PbZnSeTe (R3m) / PET-OMat-S (machine-learned potential) (remark: doubtful: this method may have relaxed the cell to another structure than the given one) / minimum optical phonon frequency ω_min at the Γ point (imaginary modes negative) 24.29 1/cm
PbHfCSn (Pmm2) / r2SCAN+rVV10 / theoretical band gap Eg 0.00 eV
NbVCP (P6̄m2), -0.8% biaxial strain parallel to (101̄0) / PBEsol / theoretical band gap Eg 0.00 eV
demicheleite-(Br) (BiSBr) (Pnma) / PBE+D3(BJ) / average electron effective mass 0.38 m0
NiCoB₂ (Amm2), +3% biaxial strain parallel to (001) / PBEsol / lattice constant a 3.062 Å / cell length b 2.961 Å / length of lattice vector c 7.054 Å / ρ 7.231 g/cm^3 / mean distance to the closest neighbouring atom 1.922 Å / shortest B–neighbor distance in the first coordination shell 1.819 Å
ZnPbTe₂ (P3m1) / r2SCAN+rVV10 / average electron effective mass 0.32 m0
ordered AlAs₀.₂₅Sb₀.₇₅ (I4̄2m), +1.2% biaxial strain parallel to (001) / PBE+D3(BJ) / orientationally averaged effective hole mass (harmonic average) 0.178 m0
damiaoite (In₂Pt) / PBEsol / minimum optical phonon frequency ω_min at the Γ point (imaginary modes negative) 137.4 1/cm
ordered In₀.₅Ga₀.₅As₀.₈₇₅Sb₀.₁₂₅ (Amm2) / PET-OMat-S (machine-learned potential) / minimum optical phonon frequency ω_min at the Γ point (imaginary modes negative) 43.48 1/cm
ordered AlAs₀.₅Sb₀.₅ (R3m) / PBEsol / minimum optical phonon frequency ω_min at the Γ point (imaginary modes negative) 56.44 1/cm
Zr₃SSe₃Te₂, two-dimensional structure / r2SCAN+rVV10 / ionization energy 5.25 eV
ordered Hf₀.₅Ti₀.₅O₂ (Pc), [010] axis strained by +3.6%, remaining dimensions unchanged / PBE / mean distance to the closest neighbouring atom 1.938 Å / shortest O–neighbor distance in the first coordination shell 1.853 Å
Be2NiCo (Fm-3m) / LDA / density of states N(E) averaged over approximately EF ± 0.2 eV 0.363 states/eV per atom / average electron speed at the Fermi level 5.044 10⁵ m/s
MoSe₂, two-dimensional structure, in-plane strain: +0.5%, biaxial / HSE06@PBE / ionization energy 5.43 eV
SnSi2 (C2/m), -1% uniaxial strain along [001] / PBE / V/N 25.0 Å3/atom
Ir₂CoSi₆ (Immm) / PBE / density of states N(E) averaged over approximately EF ± 0.2 eV 0.354 states/eV per atom
CrVZnO₄ (Imma) / PBEsol / magnetization M 0.14 μB per atom
h-BN, uniaxially strained by +1% along [11̄00] / GFN1-xTB (tight binding) / V/N 9.3 Å3/atom; vs lab value: unstrained BN (P63/mmc): volume = 9.04 Å³/atom (diffraction)
NiO (P4₂/mnm), keeping the ZnO lattice / WC / magnetization M 0.97 μB per atom
MoTaSe₃Te (P3m1) / PBE / density of states N(E) averaged over approximately EF ± 0.2 eV 0.631 states/eV per atom
NbS₂, two-dimensional structure / MACE-MPA-0 (machine-learned potential) / minimum optical phonon frequency ω_min at the Γ point (imaginary modes negative) 182.4 1/cm
L12 Ga₃Sc, keeping the ScAl₃ lattice / PBE+SOC / density of states N(E) averaged over approximately EF ± 0.2 eV 0.418 states/eV per atom / average electron speed at the Fermi level 6.895 10⁵ m/s
ordered AlSb₀.₈As₀.₂ (I4̄) / r2SCAN / aggregate shear-wave velocity VS 2.894 km s⁻¹ / θD from the mean sound velocity 315.2 K
LuAuSn (P63mc), at 1.5 GPa / PBEsol / V/N 21.7 Å3/atom; vs lab value: LuAuSn (F-43m) at ambient pressure: volume = 23.58 Å³/atom (diffraction)
BiGaPd₃S₂ (R3̄m), +1.5% biaxial strain parallel to (101̄0) / PBEsol / theoretical band gap Eg 0.00 eV
GaAlN2 (P3m1), P3m1 order with 12% unlike pairs / r2SCAN / theoretical band gap Eg 2.87 eV
CoAl3 (Pm-3m), -3% uniaxial strain along [111] / PBEsol / minimum optical phonon frequency ω_min at the Γ point (imaginary modes negative) 141.1 1/cm
ordered In₁.₅Ga₀.₅O₃ (R3), -2% biaxial strain parallel to (0001) / PBEsol / V/N 11.7 Å3/atom
ordered NbS₁.₅Te₀.₅ (Pmn2₁) / PBE+D3(BJ) / minimum optical phonon frequency ω_min at the Γ point (imaginary modes negative) 16.44 1/cm
Nb₂NiMn₂O₈ (C2/c) / r2SCAN / magnetization M 0.00 μB per atom
Sn₆Cu₅Au (P3̄m1) / r2SCAN / theoretical band gap Eg 0.00 eV
ordered Sc₀.₂₅Ga₀.₅Al₀.₂₅N (P3m1), 8 GPa / HSE06 / theoretical Eg^dir 3.888 eV